Calculated properties

GGA-PBEsol predicts that CaAgRhH6 (F-43m) (-1.5% [001] uniaxial strain) has an atomic volume of 9 Å^3/atom.
As measured, CuInS2 (I-42d) has a volume of 21.22 Å³/atom (diffraction). LDA predicts that copper indium disulfide (CuInS2) (P3m1) has an atomic volume of 18 Å^3/atom.
PET-OMAD-S (machine-learned potential) predicts that B5N3Sb2 (Imm2) has an atomic volume of 11 Å^3/atom.
GAM gives ScLiSSe (R3m) an atomic volume of 22 Å^3/atom.